## NiTh2P2 (#194), (10-14)-oriented surface, spin-paired calculation
r2SCAN results
work function: 3.1 eV

## 1T-CrTe2 (#164)
r²SCAN+rVV10 results
remark: the magnetic order is undecided
magnetic moment per atom: 0.9 μB/atom
experimental value: saturation moment per atom 0.7 μB (magnetisation)

## CrAlCa2O5 (#46)
r²SCAN+U results
modulus of elasticity in shear: 83 GPa
Young's modulus E: 210 GPa

## ordered CdSn0.5Ge0.5P2 (#82)
DD-r²SCANH with spin-orbit coupling results
calculated Eg: 1.5 eV

## SnNiLiO4 (#74)
the RPA on the spins' coupling (on r²SCAN+U's orbitals) results
FM stabilisation energy in the random-phase approximation (RPA): -11 meV per magnetic atom

## Pb2Ti3O8 (C2/m)
r²SCAN+U results
modulus of elasticity in shear: 38 GPa
Young's modulus E: 98 GPa

## SnPbCa2Te4 (#123)
HSE06 results
remark: without LO-TO splitting
highest optical phonon frequency at Γ: 167 cm⁻¹

## Sc6GeS4 (#63)
r2SCAN results
calculated Eg: 0.0 eV

## SnNiMgO4 (#91), (102)-oriented surface
r2SCAN results
remark: may be polar
surface energy: 1.7 J m⁻²

## Li4(OH)3Br (P21/m)
G0W0 with the Bethe-Salpeter equation (from r²SCAN) results
calculated G0W0+BSE optical gap: 6.99 eV
lowest direct exciton energy (G0W0+BSE): 6.99 eV
calculated Eb of the optical-gap exciton: 1.20 eV

## MnN (#216)
r2SCAN results
crystal density: 5.22 g/cm3
formation energy with respect to competing phases: 149 meV per atom
cohesion energy: 4.45 eV atom⁻¹
electronic density of states at the Fermi level N(EF): 0.69 per eV per atom

## Mg2Ge3O8 (#186)
r2SCAN results
magnetic moment per atom: 0.0 μB/atom

## TlSe-type InTlSe2
r²SCAN+rVV10 results
atomic volume: 28 Å³/atom
experimental value: volume 27.90 Å³/atom (diffraction)

## CuY3 (#62)
r2SCAN results
crystal density: 4.96 g/cm3
formation energy with respect to competing phases: 12 meV per atom
cohesion energy: 4.17 eV atom⁻¹
electronic density of states at the Fermi level N(EF): 1.04 per eV per atom

## BiZr8 (#139)
r2SCAN results
crystal density: 7.42 g/cm3
formation energy with respect to competing phases: 41 meV per atom
cohesion energy: 5.41 eV atom⁻¹
electronic density of states at the Fermi level N(EF): 1.12 per eV per atom

## stoiberite (V2Cu5O10)
r²SCAN+U results
formation energy per atom: -1.4 eV atom⁻¹

## ZnFe6 (#166), (0001)-oriented surface
r2SCAN results
work function: 4.3 eV

## ScBiSe3 (#11)
rev-vdW-DF2 results
calculated Eg: 0.8 eV

## BiTlNa2 (#59)
r²SCAN+rVV10 results
atomic volume: 28 Å³/atom

## K3GeTe3 (#15)
r²SCAN+rVV10 results
modulus of elasticity in shear: 10 GPa
Young's modulus E: 24 GPa

## C3H8S2 (#14)
QSGW with the vertex results
bandgap Eg (QSGW + vertex): 7.32 eV
vertex-corrected QSGW direct band gap: 7.37 eV

## SnBa3N (#194), (10-10)-oriented surface
r²SCAN+rVV10 results
work function: 2.8 eV

## KAg9Zn2 (I41/amd), (112) surface
r2SCAN results
surface energy: 0.8 J m⁻²

## ordered Mg0.25Cd0.25Zn0.5Se (#121)
HSE06 results
calculated Eg: 2.4 eV